DFT results

Calculations on C [No. 227] (at 8 GPa) with SCC-DFTB (tight binding) yield an average volume per atom of 6 Å^3/atom. As measured, C (Fd-3m) at ambient pressure has a volume of 5.67 Å³/atom (303 K, diffraction).
With PET-OMat-S (machine-learned potential), we obtain for wurtzite SZn (-1% uniaxial strain along [0001]) a strain energy of 0.837 meV/atom and a longitudinal stress in uniaxial tension (+) or compression (−) of -1.264 GPa.
Calculations on ordered Hg0.5Cd0.5Se0.5Te0.5 [No. 25] with GGA-PBEsol (remark: doubtful) yield a direction-averaged CLTE at room temperature of 4.016 ×10⁻⁶ K⁻¹.
With BLYP, we obtain for KScO2 [R-3m] an elastic constant C33 of 187.2 GPa, an elastic constant C44 of 45.66 GPa, a Poisson's ratio (Hill) of 0.233, a vL (polycrystal) of 7.340 km/s, a polycrystalline shear wave velocity of 4.329 km/s and a Debye temperature from elastic constants of 586.5 K.
Calculations on gamma-AlTi [No. 123] (+1.5% biaxial strain in the (001) plane) with r2SCAN meta-GGA yield a lowest zone-center optical phonon frequency (negative if imaginary) of 279.1 cm-1, a basal-plane resistivity due to electron-phonon scattering at room temperature of 15.54 μΩ cm, a phonon contribution to the c-axis resistivity at room temperature of 26.64 μΩ cm, a λ of 0.393 and an electron mean free path λ (300 K) of 5.835 nm. When unstrained AlTi (phase not stated) is measured, the resistivity is 48.5 μΩ cm (fused sample).
Calculations on the indium gallium phosphide InGa2P3 [No. 119] with GFN1-xTB (tight binding) yield an average volume per atom of 23 Å^3/atom.
Calculations on BN [No. 187] with GGA-PBEsol yield a density of states within about 0.2 eV of the Fermi energy of 0.212 states/eV per atom, an average Fermi velocity of 8.854 10⁵ m/s and an energy relative to zinc blende of 2475 meV/atom.
Calculations on zinc-blende BP with GGA-PBE yield a relative permittivity εr (electronic contribution, averaged over directions) of 9.184, an isotropically averaged refractive index n(λ → ∞) of 3.030 and a birefringence Δn (ne − no) of 0.000. In the lab, it shows an electronic permittivity of 8.2 (zinc-blende) and a refractive index of 3.1 (zincblende, 300 K).
Calculations on zinc-blende BeS [F-43m] with HSE06 hybrid DFT yield a calculated bandgap energy of 4.0 eV. Experiment gives it a band gap of 5.5 eV.
Calculations on C2NTaZr2 [No. 156] with GGA-PBEsol yield an average volume per atom of 12 Å^3/atom.
With PBE0@PBE, we obtain for 2H-CSi (+3% biaxial strain in the (0001) plane, other dimensions held) a calculated bandgap energy of 4.0 eV. When unstrained CSi (2H, P63mc) is measured, the band gap is 3.2 eV.
Calculations on ordered Na0.5Li0.5Cl [No. 123] with optB88-vdW yield an average volume per atom of 20 Å^3/atom.
With DFT-LDA, we obtain for matlockite-type BaClF (at 1.5 GPa) an average volume per atom of 21 Å^3/atom. Experimentally, BaClF (P4/nmm) at ambient pressure has a volume of 23.56 Å³/atom (diffraction).
With DFT-LDA, we obtain for ordered Zn0.5Cd0.5O [No. 123] (remark: doubtful) a density of states within about 0.4 eV of the Fermi energy of 0.036 states/eV per atom.
Calculations on ordered Hf0.25Ti0.75C [No. 123] with PET-MAD-S 1.6 (machine-learned potential) yield an elastic constant C44 of 160.7 GPa, a Poisson's ratio (Hill) of 0.197, a vL (polycrystal) of 8.074 km/s, a polycrystalline shear wave velocity of 4.962 km/s and a Debye temperature from elastic constants of 736.4 K.
Calculations on BeZnSe2 [R3m] with GGA-PBEsol yield a cell parameter a of 3.806 angstrom, a c-axis lattice parameter of 18.73 angstrom, a mass density of 4.926 g/cm^3, a nearest-neighbor distance averaged over all atoms of 2.276 angstrom, a minimum distance from Be to its nearest neighbors of 2.209 angstrom and a longest center-to-vertex distance in the Be coordination polyhedron of 2.297 angstrom.